DD-r2SCANH predicts that LiCuPb2Cl6 (space group R3) has an energy at which optical absorption first reaches 10 per micrometre of 4.811 eV, a reflectivity at 589 nm of 10.94 %, an optical constant n at 589 nm of 1.988, an absorption index k at 589 nm of 0.000, an optical constant n at 193 nm of 2.706 and an absorption index k at 193 nm of 0.490.

optB88-vdW gives SnGaBr5 (space group #71) (remark: doubtful: it includes the strain energy of another functional's geometry) an E_f of -1.04 eV per atom.

EAM (force field) predicts that MoFe2Pt3 (space group #123) has a volume per atom of 13.8 Å³/atom.

r2SCAN meta-GGA predicts that Sn2Si4C3Ge3 (space group #25) (+1% biaxial strain in the (010) plane) has an a of 3.688 Å, a unit-cell edge length b of 11.01 Å, a c of 5.168 Å, a mass per unit volume of 4.776 g/cm³, an avg. NN distance r_NN of 2.124 Å and a shortest Sn nearest-neighbour distance of 2.249 Å.

r2SCAN+D3(BJ) predicts that Ti2Cl3Br3 (space group #38) (-1.5% biaxial strain in the (010) plane) has a median optical excitation energy of 3.264 eV, an elastic strain energy of 2.769 meV atom⁻¹ and a half-trace of the in-plane stress tensor (compression negative) of -0.972 GPa.

r2SCAN meta-GGA predicts that PdGe (space group #216) has a volume per atom of 21.7 Å³/atom. As measured, PdGe (Pnma) has a volume of 15.75 Å³/atom (diffraction).

optB88-vdW predicts that SrLaCuS3 (space group Cmcm) (-0.8% uniaxial strain along [010]) has a theoretical min. direct gap of 1.628 eV. When unstrained SrLaCuS3 (alloy, Pnma) is measured, the band gap is 1.86 eV (diffuse reflectance).

DFT (PBEsol) predicts that Cs2KGaF6 (space group #225) (+3% uniaxial strain along [001]) has a theoretical band gap E_g of 6.20 eV.

HSE06 hybrid DFT predicts that NaZrPO5 (space group #15) has a theoretical band gap E_g of 5.94 eV.

HSE06+D3 predicts that HfOCl2 (space group R3m) (at 0.5 GPa) has a theoretical min. direct gap of 4.317 eV.

MS1 gives Mg5BeS3Se3 (space group #156) a conduction-band effective mass of 0.27 mₑ.

HSE06 hybrid DFT gives Mg3Ni2In2 (space group R-3m) an E_f of -0.21 eV per atom.